Calculated properties

Ba2 Hf1 O6 Zr1 in Fm-3m, ε_biax = -1% in the (001) plane | GGA-PBE | theoretical minimum vertical band gap 3.328 eV
alpha-MoTe2, ε_biax = +1.5% in the (0001) plane | GLLB-SC | theoretical bandgap 1.07 eV; vs measured: unstrained MoTe2 (2H, P63/mmc): band gap 0.88 eV (300 K, infrared measurement at ambient conditions)
Cu2PbSnS5 in P3m1, at 2 GPa | rev-vdW-DF2 | theoretical bandgap 0.00 eV
Al1 Ga1 In4 N3 P3 in P3m1 | PBEsol+D3(BJ) | theoretical bandgap 0.00 eV
Au3 Y1 in Pm-3m | GGA-PBEsol | atomic volume 19.5 Å3/atom
Mg1 Si8 Zr11 in P4/m | optB88-vdW (remark: doubtful: it includes the strain energy of another functional's geometry) | ΔEf -0.78 eV/atom
B3 Cr2 W1 in C2/m | r²SCAN | electronic DOS in a window of about ±0.4 eV centered on the Fermi energy 0.557 states/eV per atom
ScGa2N3 in P3m1 | PET-OMAD-S (machine-learned potential) | ΔEf -0.93 eV/atom
Ge1 S1 in R3m | LDA (VWN) (remark: doubtful: it includes the strain energy of another functional's geometry) | energy difference ΔE vs. the rock salt (B1) structure 0.04 meV per atom
Bi1 Li2 O6 Sb1 in R3 | GGA-PBEsol (remark: doubtful) | harmonic average of the effective mass of holes over crystal directions 3.314 m_e
Ge1 S4 Se4 Si1 Sn2 in C2 | GGA-PBEsol | conduction-band effective mass 0.27 m_e
B1 Ba1 F2 In1 O3 in P-62c | r²SCAN | softest optical mode frequency at q = 0 (negative if unstable) 71.99 cm^-1
O3 Y2 in P-42_1c, ε_biax = +0.8% in the (110) plane | GGA-PBEsol | strain energy 0.692 meV per atom | mean biaxial stress (tension positive) 0.968 GPa
ordered Hf0.75Zr0.25O2 in I-42m, -2% [001] uniaxial strain | GGA-PBEsol (remark: doubtful) | harmonic average of the effective mass of holes over crystal directions 1.924 m_e
Ca3ZnF8 in Cmmm, -2.4% biaxial strain in the (100) plane | GGA-PBEsol | d_max from Ca to its first coordination shell 2.240 Å | strain along the (100) plane normal 1.303 %
Ta1 Zn2 in Fd-3m, +1% [111] uniaxial strain | r²SCAN+SOC | Fermi-level density of states 0.389 states/eV per atom | strain energy 1.173 meV per atom | longitudinal stress in uniaxial tension (+) or compression (−) 2.536 GPa
Ge2BiSbS5 in R3m | vdW-DF-cx | electronic DOS in a window of about ±0.2 eV centered on the Fermi energy 0.135 states/eV per atom
Bi1 Ga1 in P6_3mc, lattice fixed to that of GaSb | GGA-PBEsol | mean NN distance 2.644 Å | Bi-site bond length averaged over the 4 nearest neighbours 2.646 Å
Al5 Co1 Cu1 Ir1 Ru2 in Pm | revTPSS | theoretical bandgap 0.00 eV
L12 ScGa3 | GGA-PBE | bulk modulus B0 72 GPa
ordered VSi0.5Ge1.5 in Amm2 | PET-OMat-S (machine-learned potential) (remark: without LO-TO splitting) | highest optical phonon frequency at Γ 292 cm^-1
Hf1 O6 Pb2 Zr1 in P4/mmm, lattice fixed to that of Pb2HfTiO6 | GGA-PBE | conduction-band effective mass 0.26 m_e
Pt1 S1 Se1 in P3m1, +2% [1-100] uniaxial strain | PBE+D3(BJ) | average lateral strain -0.761 %
Al1 Ba2 Nb1 O6 in P4/mmm | r²SCAN+D3(BJ)-ATM (remark: doubtful) | harmonic average of the effective mass of holes over crystal directions 1.443 m_e